Computed values

PtPd2Cd (space group C2/m), +2.25% biaxial strain in the (100) plane by GGA-PBEsol => lattice parameter a 9.024 Å, b 2.897 Å, lattice constant c 4.988 Å, ρ<sub>calc</sub> 13.49 g/cc, ⟨d<sub>NN</sub>⟩ 2.754 Å, minimum distance from Pt to its nearest neighbors 2.744 Å
ZrTiGe<sub>2</sub>Si<sub>2</sub> (space group C2), under biaxial strain of +2% in the (001) plane by r²SCAN => lattice parameter a 5.155 Å, b 8.839 Å, lattice constant c 5.096 Å, ρ<sub>calc</sub> 5.636 g/cc, ⟨d<sub>NN</sub>⟩ 2.642 Å, minimum distance from Si to its nearest neighbors 2.627 Å
MgZn<sub>3</sub>O<sub>4</sub> (magnesium zinc oxide) (space group Cm), at a pressure of 2.5 GPa by GGA-PBEsol => lattice parameter a 11.73 Å, b 3.238 Å, lattice constant c 5.577 Å, ρ<sub>calc</sub> 5.067 g/cc, ⟨d<sub>NN</sub>⟩ 1.958 Å, minimum distance from Zn to its nearest neighbors 1.956 Å
Ba<sub>2</sub>CuO<sub>2</sub>Te (space group P4/mmm), +0.5% uniaxial strain parallel to [001] by GGA-PBE => lattice parameter a 4.146 Å, lattice constant c 8.031 Å, ρ<sub>calc</sub> 5.989 g/cc, ⟨d<sub>NN</sub>⟩ 2.565 Å, minimum distance from Ba to its nearest neighbors 2.754 Å, longest Ba bond length in the first coordination shell 2.754 Å
GaAlN<sub>2</sub> (gallium aluminum nitride) (space group P-4m2) by GGA-PBEsol => lattice parameter a 3.141 Å, lattice constant c 8.851 Å, ρ<sub>calc</sub> 4.743 g/cc, ⟨d<sub>NN</sub>⟩ 1.914 Å
Ca<sub>3</sub>BiTaO<sub>7</sub> (calcium bismuth tantalum oxide) (space group I4mm) by PBE+D3(BJ) => lattice parameter a 3.859 Å, lattice constant c 26.09 Å, ρ<sub>calc</sub> 5.318 g/cc, ⟨d<sub>NN</sub>⟩ 2.102 Å
Hf<sub>2</sub>Ti<sub>2</sub>NbN<sub>5</sub> (hafnium titanium niobium nitride) (space group Cm), +1% uniaxial strain parallel to [001] by GGA-PBEsol => lattice parameter a 9.819 Å, b 4.361 Å, lattice constant c 6.979 Å, ρ<sub>calc</sub> 9.740 g/cc, ⟨d<sub>NN</sub>⟩ 2.146 Å, minimum distance from N to its nearest neighbors 2.087 Å
Sr<sub>2</sub>HfSnO<sub>6</sub> (strontium hafnium tin oxide) (space group P4/mmm) by GGA-PBE => lattice parameter a 4.137 Å, lattice constant c 8.214 Å, ρ<sub>calc</sub> 6.716 g/cc, ⟨d<sub>NN</sub>⟩ 2.226 Å
W2Mo2STe7 (space group Pm) by rev-vdW-DF2 => lattice parameter a 6.036 Å, b 3.489 Å, lattice constant c 14.01 Å, ρ<sub>calc</sub> 8.358 g/cc, ⟨d<sub>NN</sub>⟩ 2.652 Å, β angle of the conventional unit cell 90.15 °
chalcopyrite ZnSiAs<sub>2</sub> by r²SCAN => lattice parameter a 5.607 Å, lattice constant c 10.93 Å, ρ<sub>calc</sub> 4.706 g/cc, ⟨d<sub>NN</sub>⟩ 2.387 Å [measured: a = 5.61, c = 10.88 Å, density = 4.7 g/cm³ (chalcopyrite)]
Pb<sub>4</sub>HfZrSn<sub>2</sub>O<sub>12</sub> (space group Amm2), under biaxial strain of -0.5% in the (100) plane by GGA-PBEsol => lattice parameter a 8.188 Å, b 8.163 Å, lattice constant c 8.315 Å, ρ<sub>calc</sub> 9.130 g/cc, ⟨d<sub>NN</sub>⟩ 2.125 Å, minimum distance from O to its nearest neighbors 1.975 Å
BaPbTi<sub>2</sub>O<sub>6</sub> (barium lead titanium oxide) (space group Amm2), under biaxial strain of -1.5% in the (001) plane by GGA-PBEsol => lattice parameter a 7.732 Å, b 5.550 Å, lattice constant c 5.750 Å, ρ<sub>calc</sub> 7.217 g/cc, ⟨d<sub>NN</sub>⟩ 2.024 Å, minimum distance from Ti to its nearest neighbors 1.854 Å
intermetallic Sr<sub>3</sub>Co<sub>4</sub>Al<sub>4</sub> (space group I-43m) by GGA-PBE => lattice parameter a 7.598 Å
Fe<sub>3</sub>NiB<sub>2</sub> (iron nickel boride) (space group Fmm2) by GGA-PBEsol => lattice parameter a 4.164 Å, b 7.036 Å, lattice constant c 7.093 Å, ρ<sub>calc</sub> 7.921 g/cc, ⟨d<sub>NN</sub>⟩ 2.118 Å, minimum distance from Fe to its nearest neighbors 2.129 Å
GaAl<sub>2</sub>As<sub>3</sub> (gallium aluminum arsenide) (space group P3m1) by GGA-PBEsol => lattice parameter a 4.014 Å, lattice constant c 9.827 Å, ρ<sub>calc</sub> 4.221 g/cc, ⟨d<sub>NN</sub>⟩ 2.456 Å
Pb2GeTe3 (space group P3m1) by GGA-PBEsol => lattice parameter a 4.407 Å, lattice constant c 22.02 Å, ρ<sub>calc</sub> 7.800 g/cc, ⟨d<sub>NN</sub>⟩ 3.074 Å
Ba<sub>3</sub>HfTi<sub>2</sub>O<sub>9</sub> (barium hafnium titanium oxide) (space group P4mm), -1% uniaxial strain parallel to [001] by GGA-PBE => lattice parameter a 4.098 Å, lattice constant c 12.21 Å, ρ<sub>calc</sub> 6.727 g/cc, ⟨d<sub>NN</sub>⟩ 2.165 Å, minimum distance from Hf to its nearest neighbors 2.052 Å, longest Hf bond length in the first coordination shell 2.229 Å
intermetallic Co<sub>2</sub>PtNi (space group C2/m), under biaxial strain of +1.2% in the (001) plane by GGA-PBEsol => lattice parameter a 8.536 Å, b 2.624 Å, lattice constant c 4.326 Å, ρ<sub>calc</sub> 12.99 g/cc, ⟨d<sub>NN</sub>⟩ 2.486 Å, minimum distance from Co to its nearest neighbors 2.443 Å
CdI2-type PtSe<sub>2</sub>, under biaxial strain of +0.5% in the (0001) plane by PBE+D3(BJ) => lattice parameter a 3.792 Å, lattice constant c 4.771 Å, ρ<sub>calc</sub> 9.864 g/cc, ⟨d<sub>NN</sub>⟩ 2.531 Å, minimum distance from Se to its nearest neighbors 2.531 Å, longest Se bond length in the first coordination shell 2.531 Å [measured: unstrained PtSe2 (1T, P-3m1): a = 3.728, c = 5.081 Å; unstrained PtSe2 (P-3m1): density = 9.53 g/cm³]
Ga<sub>4</sub>PAs<sub>3</sub> (space group Pm), at a pressure of 0.5 GPa by GGA-PBEsol => lattice parameter a 6.494 Å, b 3.941 Å, lattice constant c 6.823 Å, ρ<sub>calc</sub> 5.084 g/cc, ⟨d<sub>NN</sub>⟩ 2.398 Å, minimum distance from As to its nearest neighbors 2.424 Å
black As, at a pressure of 2 GPa by PBE+D3(BJ) => lattice parameter a 3.737 Å, b 10.65 Å, lattice constant c 4.147 Å, ρ<sub>calc</sub> 6.030 g/cc, ⟨d<sub>NN</sub>⟩ 2.484 Å, minimum distance from As to its nearest neighbors 2.484 Å [measured: As (arsenolamprite, Cmce) at ambient pressure: density = 5.577 g/cm³ (X-ray density); As (orthorhombic black-phosphorus type, Cmce): a = 3.64, b = 11.09, c = 4.46 Å (X-ray diffraction, on the paper's own axes)]
RuNiSi<sub>2</sub> (ruthenium nickel silicide) (space group Pmn2<sub>1</sub>) by r²SCAN => lattice parameter a 3.033 Å, b 5.422 Å, lattice constant c 6.197 Å, ρ<sub>calc</sub> 7.038 g/cc, ⟨d<sub>NN</sub>⟩ 2.333 Å
TaMo<sub>3</sub>CN (space group Cm), under biaxial strain of +1.5% in the (001) plane by r²SCAN => lattice parameter a 10.21 Å, b 2.990 Å, lattice constant c 5.099 Å, ρ<sub>calc</sub> 10.74 g/cc, ⟨d<sub>NN</sub>⟩ 2.119 Å, minimum distance from C to its nearest neighbors 2.121 Å
WMoO<sub>6</sub> (tungsten molybdenum oxide) (space group Cmm2), relaxed from Cmm2 form 1 by GGA-PBE => lattice parameter a 10.80 Å, b 10.83 Å, lattice constant c 3.945 Å, ρ<sub>calc</sub> 5.409 g/cc, ⟨d<sub>NN</sub>⟩ 1.784 Å, shortest interatomic distance involving W 1.793 Å
CoNi<sub>2</sub>OF<sub>4</sub> (space group Cmc2<sub>1</sub>) by PBE+U => lattice parameter a 3.891 Å, b 10.09 Å, lattice constant c 10.29 Å
PbSiC2 (space group Pmm2) by rev-vdW-DF2 => lattice parameter a 2.686 Å, b 3.145 Å, lattice constant c 7.474 Å, ρ<sub>calc</sub> 6.821 g/cc, ⟨d<sub>NN</sub>⟩ 1.902 Å
Mo2S2SeTe (space group P3m1) by PBE+D3(BJ) => lattice parameter a 3.258 Å, lattice constant c 12.61 Å, ρ<sub>calc</sub> 6.624 g/cc, ⟨d<sub>NN</sub>⟩ 2.499 Å, minimum distance from Te to its nearest neighbors 2.691 Å, longest Te bond length in the first coordination shell 2.691 Å
smithsonite (ZnCO3) (space group R-3c) by GGA-PBEsol => lattice parameter a 4.659 Å, lattice constant c 14.89 Å, ρ<sub>calc</sub> 4.462 g/cc, ⟨d<sub>NN</sub>⟩ 1.453 Å [measured: a = 4.653, c = 15.026 Å (smithsonite), density = 4.44 g/cm³ (trigonal, 298 K)]
Pt5InP (space group P4/mmm), +1% biaxial strain in the (110) plane by GGA-PBE => lattice parameter a 4.001 Å, lattice constant c 7.148 Å, ρ<sub>calc</sub> 16.27 g/cc, ⟨d<sub>NN</sub>⟩ 2.561 Å, minimum distance from In to its nearest neighbors 2.805 Å, longest In bond length in the first coordination shell 2.927 Å [measured: unstrained Pt5InP (P4/mmm): a = 3.95, c = 6.981 Å (powder, Rietveld refinement)]
RhCo2Ag (space group P3m1) by GGA-PBE => lattice parameter a 2.683 Å, lattice constant c 8.694 Å, ρ<sub>calc</sub> 10.07 g/cc, ⟨d<sub>NN</sub>⟩ 2.524 Å
Hg4Se3Te (space group Cm) by LDA (remark: doubtful) => lattice parameter a 16.16 Å
CuGaSe<sub>2</sub> (copper gallium selenide) (space group P4/mmm), +3% uniaxial strain parallel to [001] by GGA-PBEsol => lattice parameter a 3.683 Å, lattice constant c 5.320 Å, ρ<sub>calc</sub> 6.700 g/cc, ⟨d<sub>NN</sub>⟩ 2.605 Å, minimum distance from Cu to its nearest neighbors 2.605 Å, longest Cu bond length in the first coordination shell 2.660 Å [measured: unstrained CuGaSe2 (chalcopyrite, I-42d): density = 5.56 g/cm³]